| Crystal | Space group | System | experiment | Method | Remark | Result |
|---|---|---|---|---|---|---|
| GaAlBi2 | P-4m2 | - | - | r2SCAN meta-GGA | - | atomic volume 32.2 Å³/atom |
| monoclinic ordered Ga1.5Al1.5SbN2 | Cm | - | - | PET-OMat-S (machine-learned potential) | - | K0 111 GPa |
| rhombohedral ordered Mg0.5Zn0.5Si0.5Ge0.5O3 | R3 | -3% (0001) biaxial strain | - | GGA-PBE | - | a 4.762 angstrom; cell length c 14.14 angstrom; mass density 5.138 g/cm^3; mean distance to the closest neighbouring atom 1.837 angstrom; shortest Ge nearest-neighbour distance 1.849 angstrom; longest Ge–neighbour distance in the first coordination sphere 1.938 angstrom |
| tetragonal MgSnO3 | I4/mcm | - | - | DFT-LDA | - | atomic volume 11.8 Å³/atom |
| tetragonal CdMnTe2 | I-42d | - | - | GGA-PBE | - | a 6.465 angstrom; cell length c 12.85 angstrom; mass density 5.228 g/cm^3; mean distance to the closest neighbouring atom 2.757 angstrom |
| Cd2SeTe | R3m | - | - | GGA-PBE | - | atomic volume 32.9 Å³/atom |
| double perovskite Cs2InSbBr6 | - | - | - | GGA-PBE | doubtful: the gap is so narrow that the bands may be crossed or inverted | calculated Eg^dir 0.127 eV |
| orthorhombic TiWAl4 | Amm2 | - | - | DFT-LDA | - | mean density of states in a window of roughly ±0.2 eV centred on EF 0.597 states/eV per atom |
| monoclinic ordered NbAs0.25P0.75 | Cm | -0.8% (100) biaxial strain | - | GGA-PBE | - | energy relative to the unstrained structure 2.378 meV atom⁻¹; half-trace of the in-plane stress tensor (compression negative) -2.784 GPa |
| tetragonal Pb3SnRu2O9 | P4/mmm | +1% (110) biaxial strain | - | GGA-PBE | doubtful: the average over energy may be far from the value at the Fermi level itself, and can even change the other way | mean density of states in a window of roughly ±0.4 eV centred on EF 0.354 states/eV per atom; DOS spin polarization near EF -19.84 % |
| RuCoIrPtSi8 | Pmm2 | - | - | GGA-PBE | - | mean density of states in a window of roughly ±0.4 eV centred on EF 0.321 states/eV per atom |
| cubic Sr2PbHfO6 | Fm-3m | - | - | GGA-PBEsol | - | atomic volume 14.4 Å³/atom |
| monoclinic Al3P2As | Cm | - | - | GGA-PBEsol | - | directionally averaged hole effective mass (harmonic mean) 0.305 mₑ; G_VRH 43.57 GPa; modulus of elasticity (Hill average) 111.0 GPa; highest phonon frequency at q = 0 for the cell used in the calculation 431.0 1/cm; total energy with respect to the Imm2-ordered phase 1.684 meV atom⁻¹ |
| Cs2SrV4O12 | P4/mmm | -3% uniaxial strain along [001] | - | r2SCAN meta-GGA | - | directionally averaged hole effective mass (harmonic mean) 2.472 mₑ; energy relative to the unstrained structure 4.055 meV atom⁻¹; tension-positive uniaxial stress -2.029 GPa |
| Zn3S2Se | P3m1 | at 3 GPa | - | GW (G0W0 from PBE) | - | calculated band gap 2.59 eV |
| orthorhombic Hg2TeO3 | Pma2 | - | volume 19.69 Å³/atom (diffraction) | r2SCAN+D3(BJ) | - | atomic volume 19.6 Å³/atom |
| monoclinic ordered PbSe0.125Te0.875 | C2/m | ε_[010] = -0.8%, uniaxial | - | PET-MAD-S 1.6 (machine-learned potential) | - | atomic volume 34.4 Å³/atom |
| orthorhombic GeSb2SeTe3 | Imm2 | 2 GPa | - | r2SCAN meta-GGA | - | a 5.877 angstrom; length of lattice vector b 5.989 angstrom; cell length c 11.91 angstrom; mass density 6.161 g/cm^3; mean distance to the closest neighbouring atom 2.761 angstrom; shortest Se nearest-neighbour distance 2.435 angstrom |
| rhombohedral CrFeO3 | R3c | - | - | GGA-PBE | - | effective mass of electrons 5.80 mₑ |
| rhombohedral NiO | R-3m | [11-20], [1-100] shear strain component = +5.4% | unstrained NiO (R-3m): band gap 4.0 eV (powder, O K-edge x-ray emission and absorption) | RPBE | - | calculated band gap 0.92 eV |
| RuAg2 | Fm-3m | - | - | GGA-PBEsol | - | atomic volume 19.0 Å³/atom |
| orthorhombic InCrO3 | Pna21 | +0.8% (100) biaxial strain | - | MACE-MPA-0 (machine-learned potential) | - | energy relative to the unstrained structure 1.319 meV atom⁻¹; half-trace of the in-plane stress tensor (compression negative) 2.363 GPa |
| orthorhombic MgSn3O4 | Amm2 | in the MgCd3O4 lattice | - | r2SCAN meta-GGA | - | mean distance to the closest neighbouring atom 2.141 angstrom; average distance from the Sn site to its 4 nearest neighbors 2.269 angstrom |
| hexagonal CaSiN2 | P-6m2 | - | - | rev-vdW-DF2 | - | ΔHf 0.66 eV/atom |